Simulation summary

With PBEsol, we obtain for Li2NbTaSe6 (R-3) a volume of 21.0 Å³/atom.
Calculations on AlCu (P-1) with PBE yield a volume of 14.1 Å³/atom. In the lab, AlCu (C2/m) shows a volume of 14.03 Å³/atom (diffraction).
With PBEsol, we obtain for AlGa3N2Sb2 (Cm) a volume of 18.0 Å³/atom.
With rigid-ion Morse (force field), we obtain for rock-salt ZnO (Fm-3m) (-1% biaxial strain in the (110) plane) a volume of 8.9 Å³/atom. Measurements on unstrained ZnO (P63mc) find a volume of 11.90 Å³/atom (293 K, diffraction).
Calculations on SiO2 (C2221) with r²SCAN yield a volume of 14.9 Å³/atom. In the lab, it shows a volume of 15.08 Å³/atom (diffraction).
Calculations on Pt3RuGeSi3 (Pm) (at p = 16 GPa) with PBEsol yield a volume of 13.8 Å³/atom.
Calculations on CsCl-type ruthenium monosilicide with r²SCAN yield a volume of 12.4 Å³/atom.
With PBE, we obtain for cubic germanium telluride a volume of 27.3 Å³/atom. Measurements on GeTe (Fm-3m) find a volume of 26.81 Å³/atom (diffraction).
With PBEsol+D3(BJ), we obtain for SiC (P63/mmc) a volume of 8.2 Å³/atom. In the lab, SiC (R3m) shows a volume of 10.33 Å³/atom (diffraction).
Calculations on normal spinel magnesium orthotitanate (at p = 2.5 GPa) with PBEsol yield a volume of 10.3 Å³/atom.
Calculations on Pb2SnTi3O9 (P4/mmm) (at 4 GPa) with PBE yield a volume of 12.2 Å³/atom.
Calculations on cubic perovskite barium zirconate (+2% biaxial strain parallel to (111)) with PBEsol yield a volume of 15.0 Å³/atom. Experimentally, unstrained BaZrO3 (Pm-3m) has a volume of 14.73 Å³/atom (diffraction).